Computed values

1. cubic BiInCs2F6 (Fm-3m, #225): LDA mean atomic volume 21.0 A^3/atom
2. cuprite-type Ag2O (Pn-3m): PBE (remark: doubtful: the gap is so narrow that the bands may be crossed or inverted) computed band gap 0.12 eV [expt.: band gap 1.46 eV]
3. orthorhombic HfSiCSn (Pmm2, #25): rev-vdW-DF2 mean atomic volume 18.3 A^3/atom
4. sillimanite (Al2SiO5): PBE mean atomic volume 10.7 A^3/atom [expt.: volume 10.35 Å³/atom (diffraction)]